DFT results

According to DFT (LDA), NbS2F2 (P-1, triclinic) has a calculated smallest valence-to-conduction band gap at the same k-point of 1.591 eV. At the DFT-r2SCAN level, ZnSiSb2 (I-42d) shows a calculated smallest valence-to-conduction band gap at the same k-point of 0.947 eV. At the DFT-PBEsol level, BaSe3 (barium triselenide) (P-421m, tetragonal) (at 0.5 GPa) shows a calculated smallest valence-to-conduction band gap at the same k-point of 1.026 eV. As measured, BaSe3 (P-421m) at ambient pressure has a smallest direct gap of 1.7 eV (powder, optical absorption edge). According to DFT-HSE06, RbKLi2S2 (P4mm, tetragonal) has a calculated smallest valence-to-conduction band gap at the same k-point of 4.012 eV. According to DFT-HSE06, tetragonal hafnium oxide (+5.4% shear strain between [001] and [110]) has a calculated smallest valence-to-conduction band gap at the same k-point of 6.491 eV, an E_strained − E_unstrained of 2.328 meV atom⁻¹ and a shear stress σs of 1.263 GPa. Experimentally, unstrained HfO2 (monoclinic, P21/c) has a smallest direct gap of 5.61 eV (powder, 300 K, diffuse reflectance). At the HSE12s level, SiP (silicon phosphide) (R3m, rhombohedral) shows a calculated smallest valence-to-conduction band gap at the same k-point of 2.660 eV. Measurements on SiP (Cmc21) find a band gap of 1.71 eV. According to DFT-HSE06, CdHg2S2Se (Cmc21, orthorhombic) has a calculated smallest valence-to-conduction band gap at the same k-point of 0.846 eV. At the DFT-r2SCAN level, Sr2Mn2OTe2F2 (I4/mmm, tetragonal) (-0.5% uniaxial strain along [110]) shows a calculated smallest valence-to-conduction band gap at the same k-point of 1.486 eV. According to DD-r2SCANH+SOC, Sn6SiO8 (F-43m) (+1.12% shear strain between [110] and [001]) has a calculated smallest valence-to-conduction band gap at the same k-point of 3.313 eV. According to rev-vdW-DF2, CaIn2O4 (calcium indate) (Cmcm, orthorhombic) has a calculated smallest valence-to-conduction band gap at the same k-point of 1.860 eV. When CaIn2O4 (orthorhombic, Pnma) is measured, the band gap is 3.88 eV (powder, diffuse reflectance). According to DFT-PBEsol, Zn2FeH6 (Fm-3m, cubic) has a calculated smallest valence-to-conduction band gap at the same k-point of 2.035 eV. At the GW (G0W0 from r2SCAN) level, SnGe3S8 (P-4, tetragonal) shows a calculated smallest valence-to-conduction band gap at the same k-point of 3.764 eV. According to DFT-r2SCAN, Al4PAs2Sb (Pmm2, orthorhombic) has a calculated smallest valence-to-conduction band gap at the same k-point of 1.079 eV. According to HISS, MgGaAlSeSTe2 (P1, triclinic) has a calculated smallest valence-to-conduction band gap at the same k-point of 3.167 eV. According to DFT-r2SCAN, SrPdO3 (C2/m, monoclinic) (-1% biaxial strain in the (010) plane) has a calculated smallest valence-to-conduction band gap at the same k-point of 2.045 eV. At the DD-r2SCANH level, RbY2TlTe4 (P-6m2, hexagonal) shows a calculated smallest valence-to-conduction band gap at the same k-point of 3.022 eV.